At the r2SCAN meta-GGA level, H on N's site in β-Si3N4 (P63/m) (2c (on the threefold axis) N site, neutral, H relaxed off the site) (remark: rough, as an atom is too loosely held to be harmonic) shows an on-site force constant of H (softest direction) of 1.9 eV/Å², an on-site force constant of H (intermediate direction) of 2.9 eV/Å² and an on-site force constant of H (stiffest direction) of 23.5 eV/Å².

At the r²SCAN+rVV10//rev-vdW-DF2 level, the reaction of adsorbed HCl with adsorbed O to form adsorbed OH and adsorbed Cl on tungsten (110) (remark: not checked against measurements) shows a reaction energy (each species adsorbed separately) of -1.23 eV.

At the r²SCAN+rVV10 level, (Sc, Ta):Hf$_{0.5}$Zr$_{0.5}$O$_2$, antipolar orthorhombic Pbca, Sc/(all cations) = 12.5%, Ta/(all cations) = 12.5% (fully relaxed, single Hf$_{12}$Zr$_{12}$Sc$_4$Ta$_4$O$_{64}$ SQS) (remark: not checked against measurements) shows an energy relative to the polar Pca21 phase of -17.0 meV per formula unit.

According to r²SCAN+rVV10, Rh_5 cluster on the clean MgO(100) surface (not reacted with the substrate) (remark: this method missed its lab check; the flat form isn't level) has an energy of the heaped or upright form less the flat-lying form of -1.67 eV.

According to LAK on r²SCAN geometries, an O atom (bonded to 2 Ga and 1 Zn; 2.76 Å from the defect) at interstitial H (charge -1; as a hydroxyl; nearest metals Zn at 2.4 Å, Ga at 2.5 Å, Zn at 2.5 Å, Zn at 2.5 Å and Ga at 3.0 Å) in Ga-Zn-O in the amorphous phase (Ga:Zn at. ratio 1:2) (remark: such values missed their lab check; a learned potential made the glass; metals trap two of the electrons, and in HSE06 such forms are almost never as stable as charge +1) has a quadrupole coupling C_Q of ¹⁷O of 4.59 MHz.

At the scalar-relativistic r²SCAN level, a single gas-phase pair of neutral Cr and Sn atoms (most stable electronic state found within the spin-unrestricted approach) shows a net number of unpaired spins (0.8 Å apart) of 0.00, a net number of unpaired spins (0.9 Å apart) of 0.00 and a net number of unpaired spins (1.3 Å apart) of 4.

According to LAK on r²SCAN geometries, an In atom (with a share of the trapped electrons; neighbours O at 2.10, 2.14 and 2.26 Å; nearest metal Zn at 2.76 Å; 4.51 Å from the defect) at an O vacancy holding one H (charge -1; as H on metal; the missing O was bonded to 2 Ga and 1 Zn; nearest metals Ga at 1.7 Å, Ga at 1.9 Å, Zn at 2.4 Å, Ga at 2.6 Å and Ga at 3.7 Å) in amorphous indium gallium zinc oxide with an atomic ratio of In:Ga:Zn = 2:1:1 (remark: such values missed their lab check, which had only other elements; a learned potential made the glass; the structure isn't a minimum in HSE06; metals trap two of the electrons, and in HSE06 such forms are almost never as stable as charge +1) has a quadrupole coupling C_Q of ¹¹⁵In of -333 MHz and a field-gradient asymmetry η of 0.53.

According to r²SCAN-D4//ωB97X-D3(BJ), the gas-phase dissociative ionization e⁻ + SeH(iPr) → SeH⁺ + iPr + 2 e⁻ (remark: not checked against measurements) has a thermochemical threshold energy at 0 K of 12.17 eV.

At the r2SCAN meta-GGA level, an O vacancy in amorphous In-Zn oxide (In:Zn = 1:3) (153-atom sample no. 1, Fermi level at the conduction band minimum, against ½O2) (remark: a learned potential made the glass; not checked against measurements) shows a lowest formation energy plus long-range migration barrier (charge +2) of 2.84 eV.

At the HSE06 hybrid DFT level, yttrium- and gadolinium-doped Pca2_1 Hf$_{0.5}$Zr$_{0.5}$O$_2$ with the two dopants on 3.12% and 3.12% of the cation sites respectively and 1.56% of the O sites vacant for charge compensation (fully relaxed (zero stress), one Hf$_{15}$Zr$_{15}$YGdO$_{63}$ SQS realization, single ferroelectric domain, Voigt axes 1 ∥ long lattice vector and 3 ∥ P counted from fluorite) (remark: not checked against measurements) shows a piezoelectric constant e33 of -1.25 C/m², a piezoelectric constant e31 of -1.64 C/m², a piezoelectric constant e32 of -1.52 C/m², a piezoelectric constant e15 of -0.27 C/m² and a piezoelectric constant e24 of 0.55 C/m².

At the harmonic transition-state theory on optB88-vdW//rev-vdW-DF2 level, the reaction Ru(dmbd)(CO)3* + O* → Ru(CO)3* + CH3C(CH2)C(CH2)(CH3)O* on Ru(0001) (dmbd: 2,3-dimethylbutadiene) (remark: the same calculation in rev-vdW-DF2 missed its lab check on barriers; only an estimate, as no saddle converged) shows a log10 of the backward rate constant in s⁻¹ (300 °C, per site at unit coverages) of 1.0.

At the r²SCAN+rVV10 level, fluorinated monoclinic HfO$_2$(001) with a bridging F density of 7.6 nm⁻², after HF adsorption at 5.7 nm⁻² (1.05 nm^2 surface supercell) (remark: a rebuilt layer, which a real surface needn't reach; from a provisional projection; the starting surface has a lower form) shows a mean F-Hf ICOHP (added F bonded to 1 Hf) of -6.20 eV and a mean F-Hf bond order ICOBI (added F bonded to 1 Hf) of 0.69.

According to r²SCAN+rVV10, a surface Ti atom (bonded to 5 N, and to Cl of the adsorbate; level with the adsorbate-free surface's top heavy atom; one of 2 alike) beside intact adsorbed MoO2Cl2 on clean (100)-oriented TiN surface (0.86 nm⁻² coverage) has a shortest bond length Ti-N of 2.08 Å, a longest bond length Ti-N of 2.15 Å and a bond length Ti-Cl (to the adsorbate) of 2.46 Å.

At the ωB97M-V without VV10//ωB97X-D3(BJ) level, gaseous Nb(NtBu)Br3 (name: tribromo(tert-butylimido)niobium) (remark: not checked against measurements) shows a mean static electronic polarizability of 24.8 Å³.

At the RPBE level, 6-atom Ru nucleus on a Co(0001) substrate (putative global minimum, unreacted with the surface) (remark: the same calculation in r2SCAN+rVV10 missed its lab check; a larger cell may hold a lower, longer shape; its magnetic state differs between methods) shows a binding energy per atom against isolated adatoms (positive if bound) of 0.67 eV, an energy to detach one atom as an isolated adatom of 1.13 eV, an energy per atom relative to the bulk metal of 1.13 eV, a binding energy per atom against free atoms (positive if bound) of 4.85 eV, an energy to split into adsorbed clusters of 4 and 2 atoms of 1.41 eV and an energy to split into adsorbed clusters of 3 and 3 atoms of 1.89 eV.

At the r²SCAN+rVV10 on rescaled r²SCAN geometries level, the point defect B$_{\mathrm{i}}$ in tetragonal titanium trialuminide (No. 139) (most stable site, B taken from α-rhombohedral B) (remark: not checked against measurements) shows a solution energy (without zero-point energy) of 0.93 eV.

In the lab, PdBaSi3 (I4mm) shows a = 4.396 Å (X-ray powder diffraction). At the r2SCAN meta-GGA level, tetragonal PdBaSi$_3$ (No. 107) shows a lattice constant a of 4.410 Å and a lattice constant c of 10.257 Å.

According to RPBE + transition-state theory with a kT/h prefactor, a non-defective Si–O linkage near the a-SiO$_2$/a-InGaZnO$_4$ heterointerface (model 2) (2.1 Å into the amorphous SiO2 from interface 1, total charge 0, reaction: Si-O + HCl → Si-Cl + H-O) (remark: one path at one site in one model; may include a change elsewhere in the stack; not checked against measurements) has a log10 of the zero-point-corrected forward rate per second (at 125 °C) of -3.9, a log10 of the zero-point-corrected forward rate per second (at 400 °C) of 3.2, a log10 of the zero-point-corrected reverse rate per second (at 125 °C) of 7.9 and a log10 of the zero-point-corrected reverse rate per second (at 400 °C) of 10.2.

According to transition-state theory on optB88-vdW//r²SCAN+rVV10, the reaction O-H* + MoO2Cl2 → O-MoO2Cl* + HCl at a full inhibitor layer of CF3C2H4SH (bound by CF3C2H4SH + OH* → C3H4SF3* + H2O; 2.7 per nm²) on amorphous Al$_2$O$_3$ film surface with an areal OH density of 7.2/nm² (1.11 nm² slab cell, gas phase at 10 Pa) (remark: not checked against measurements; an unconfirmed saddle; one patch of a glass that a learned potential made; the slab has a lower form; with estimated vibrations) has a log10 of the rate constant of the reaction from the adsorbed state in s⁻¹ (400 °C) of 3.0.

At the harmonic transition-state theory on rev-vdW-DF2 level, the surface dissociation step H$_2$(ad) → 2 H(ad) on rhodium(111) with a pre-existing oxygen coverage of 7.9 atoms per nm² (cell cross-section 1.01 nm^2) (remark: this method missed its lab check on clean surfaces' barriers; the layer rearranges into a higher form than its reference, and a lower one may exist; the search may have missed a lower arrangement of the layer; getting through the layer probably has a higher barrier) shows a log10 of the forward rate constant in s⁻¹ (200 °C) of 8.3, a log10 of the forward rate constant in s⁻¹ (300 °C) of 8.6, a log10 of the forward rate constant in s⁻¹ (400 °C) of 8.9, a log10 of the backward rate constant in s⁻¹ (300 °C, per site at unit coverages) of 9.0 and a log10 of the reaction probability per collision from the gas (300 °C, if the layer doesn't block it) of -2.9.

At the r2SCAN meta-GGA level, an O atom (neighbours Ga at 1.90 Å (which has 4 O), Ga at 1.93 Å (5 O), Ga at 1.93 Å (4 O)) in glassy Ga$_2$O$_3$ (defect-free quenched configuration #2) (remark: not checked against measurements; a learned potential made the glass) shows an initial-state O 1s binding-energy shift (relative to its element's mean in the defect-free film) of 0.47 eV.

According to optB88-vdW//rev-vdW-DF2, the surface reaction AlHI$_2$_ads → AlHI_ads + I_ads on RhAl(110), Al/Rh termination (remark: this method puts whole depositions too far uphill; a bond is so stretched that an adsorbate may be little more than its pieces) has a reaction energy (each species adsorbed separately) of -0.43 eV.

At the PBE0-D3(BJ)//ωB97X-D3(BJ) level, gaseous MoO2S (name: dioxosulfidomolybdenum) (remark: not checked against measurements) shows a vertical ionization energy of 9.80 eV, an adiabatic ionization energy of 9.49 eV, a vertical electron affinity of 3.16 eV, an adiabatic electron affinity of 3.41 eV and an anion vertical detachment energy of 3.77 eV.

According to harmonic transition-state theory on RPBE//rev-vdW-DF2, the decomposition of surface-bound Al(CH3)Cl2 to surface-bound AlCl2 and CH3 on aluminum-terminated RuAl(100) has a log10 of the forward rate constant in s⁻¹ (200 °C) of 3.9, a log10 of the forward rate constant in s⁻¹ (300 °C) of 5.5, a log10 of the forward rate constant in s⁻¹ (400 °C) of 6.6, a log10 of the backward rate constant in s⁻¹ (300 °C, per site at unit coverages) of 9.6 and a log10 of the reaction probability per collision from the gas (300 °C) of -1.0.

At the r²SCAN+rVV10//rev-vdW-DF2 level, Ti(CH3NCH2)(N(CH3)2) adsorbed on Si/Ti-terminated C54-TiSi2(131) (axes a < b < c) (remark: the same calculation in rev-vdW-DF2 missed its lab check) shows a formation energy (against Ti(s), CH4(g), NH3(g) and H2(g)) of 0.55 eV.

At the transition-state theory on ωB97M-V//PBE0-D3(BJ) level, the gas-phase reaction MoOCl4 + H2O → MoOCl3(OH) + HCl (remark: not checked against measurements; the barrier from the reactants' complex may be much higher) shows a log10 of the rate per molecule in s⁻¹ under 100 Pa of the co-reactant (200 °C) of -0.3, a log10 of the rate per molecule in s⁻¹ under 100 Pa of the co-reactant (300 °C) of 0.2 and a log10 of the rate per molecule in s⁻¹ under 100 Pa of the co-reactant (400 °C) of 0.6.

According to ωB97M-V//ωB97X-D3(BJ), the gas-phase reaction Hf(CH3)2Cp2 + Si(OH)(CH3)(OSiH3)2 → Hf(OSi(CH3)(OSiH3)2)(CH3)Cp2 + CH4 (second reactant: a molecular model of a silanol beside a methyl; surface modeled: a low-k organosilicate) has a Eckart tunneling factor at the highest transition state (100 °C) of 1.1, a Eckart tunneling factor at the highest transition state (200 °C) of 1, a Eckart tunneling factor at the highest transition state (300 °C) of 1 and a Eckart tunneling factor at the highest transition state (400 °C) of 1.

According to scalar-relativistic r²SCAN, a single gas-phase pair of neutral Tc and Sb atoms (most stable electronic state found within the spin-unrestricted approach) has an expectation value of S² (0.35 Å apart) of 2.03, an expectation value of S² (0.4 Å apart) of 2.05, an expectation value of S² (0.45 Å apart) of 2.14, an expectation value of S² (0.5 Å apart) of 12.02, an expectation value of S² (0.6 Å apart) of 2.01 and an expectation value of S² (0.7 Å apart) of 0.00.

According to ωB97M-V//ωB97X-D3(BJ), gaseous Ge(hmds) (name: (bis(trimethylsilyl)amido)germanium) has a change in the cation's energy on relaxing from the neutral's geometry of -0.42 eV and a change in the anion's energy on relaxing from the neutral's geometry of -0.34 eV.

According to r2SCAN meta-GGA, an O atom (bonded to 1 In, 1 Ga and 1 Zn; 3.98 Å from the defect) at an O vacancy holding one H (charge -1; as H on metal; the missing O was bonded to 1 In, 1 Ga and 1 Zn; nearest metals Ga at 1.4 Å, In at 1.7 Å, Zn at 2.2 Å, Zn at 3.3 Å and In at 3.5 Å) in glassy InGaZnO$_4$ (remark: such values missed their lab check; a learned potential made the glass; metals trap two of the electrons, and in HSE06 such forms are almost never as stable as charge +1) has a quadrupole coupling C_Q of ¹⁷O of 5.76 MHz and a field-gradient asymmetry η of 0.41.

According to scalar-relativistic r²SCAN, a single gas-phase pair of neutral Si and Ni atoms (state: lowest found, energy reference: free atoms) (remark: not checked against measurements) has an interaction energy (1.8 Å apart) of -2.634 eV.

According to r2SCAN meta-GGA, hexagonal NiMoP$_2$ (No. 194) (relaxed using the r2SCAN functional) has a mean Fermi velocity of 4.89 ×10⁵ m/s.